Ti₃N (No. 167), (011̄2) surface plane; r²SCAN; surface energy 2.32 J/m^2
PdZn15P32 (P1), neutral Zn vacancy, Zn-rich; r²SCAN; defect formation energy 2.47 eV
GaO₂H₂F (No. 9); derived from HSE06, and from the study of self-trapping (r2SCAN, with the carrier's self-interaction removed), with any spin-orbit correction; calculated band gap (including any spin-orbit correction) minus the self-trapped hole level depth 2.61 eV
Ag₂SO₂ (No. 198); r²SCAN; cell volume per atom 15.4 Å³/atom
C14 Al₂Hf, (213̄0) surface plane; r²SCAN; electron work function 4.06 eV
ordered TiGe₀.₅Si₁.₅ (No. 5), (101̄) surface plane; r²SCAN; electron work function 4.28 eV
trigonal magnesium arsenide; r²SCAN; magnetic moment per atom 0.00 μ_B/atom
Ga₂Ba₅ (No. 72); r2SCAN+rVV10; bulk elastic modulus 17 GPa
RuLaGe (No. 62); r²SCAN; bulk elastic modulus 105 GPa
BiAs₃O₆ (No. 212); HSE06; calculated bandgap energy 4.50 eV
Tl₃Si₂₆ (No. 164); r2SCAN+rVV10; calculated bandgap energy 0.00 eV
iron monosilicide (No. 12), (401) surface plane; r²SCAN; electron work function 4.20 eV
InCu₄Sc (No. 216); LDA; bulk elastic modulus 146 GPa
GaMnCa₂O₅ (No. 46); r²SCAN; density ρ 4.31 g/cm3; energy relative to the most stable decomposition products -8 meV per atom; cohesive energy (E_coh) 5.37 eV atom⁻¹; N(E_F) 0.07 per eV per atom
PtNa₂Si (No. 139); r2SCAN+rVV10; cell volume per atom 33.4 Å³/atom
Sc₁₈KTe₂₁ (No. 189); r2SCAN+rVV10; bulk elastic modulus 33 GPa
CuNa₂P (No. 63); r²SCAN; cell volume per atom 19.3 Å³/atom [expt.: volume = 20.05 Å³/atom (diffraction)]
La₁₂Ba (No. 147); a learned potential, on slabs that it relaxed and DFT didn't; average surface energy of the equilibrium crystal shape from slabs relaxed with a machine-learned potential rather than DFT 0.64 J/m^2; surface area share of the dominant form in the equilibrium morphology (slabs relaxed by ML potential, not DFT) 48 %; equilibrium crystal shape (ECS) flatness (slabs relaxed by ML potential, not DFT) 2.15; equilibrium crystal shape (ECS) elongation from MLFF-relaxed slabs without DFT relaxation 1; ECS sphericity from MLFF-relaxed slabs without DFT relaxation 0.84
AgNa₂Sb (No. 63); HSE06 with spin-orbit coupling; calculated bandgap energy 1.00 eV
Sc2CrZrGe4Se12 (C2); r2SCAN+rVV10 (remark: the magnetic order is undecided); magnetic moment per atom 0.00 μ_B/atom
MoPt8 (I4/mmm), (110) surface; r²SCAN; electron work function 5.47 eV
AlGa₂CaAs₃ (No. 160); r2SCAN+rVV10; ΔH_f -0.72 eV atom⁻¹
Ga₂Hf₂N (No. 194), (101̄0) surface plane; r²SCAN; electron work function 3.95 eV
Ti₃RbN₄ (No. 166); r²SCAN; ΔH_f -1.47 eV atom⁻¹
Ta₂Sn₂O₇ (No. 15); HSE06; calculated bandgap energy 2.29 eV
I-copper tungsten sulfide (No. 121); r2SCAN+rVV10; cell volume per atom 21.0 Å³/atom
CsNaSe (P4/nmm); r2SCAN+rVV10; G-modulus 10 GPa; E-modulus 26 GPa
Ni3Sn (Pmmn); r²SCAN; magnetic moment per atom 0.00 μ_B/atom
CdZrO3 (Pnma); DD-RSH-CAM with spin-orbit coupling; calculated excess of the smallest direct bandgap over the fundamental bandgap at the DD-RSH-CAM level 0.00 eV
BaIrAs3 (I4mm); r²SCAN; density ρ 8.61 g/cm3; energy relative to the most stable decomposition products 185 meV per atom; cohesive energy (E_coh) 4.22 eV atom⁻¹; N(E_F) 0.25 per eV per atom
La₁₀Cs₈N₂S₁₇ (No. 8); r²SCAN; cell volume per atom 30.9 Å³/atom
ZrSrGeO₅ (No. 15); r²SCAN; ΔH_f -2.99 eV atom⁻¹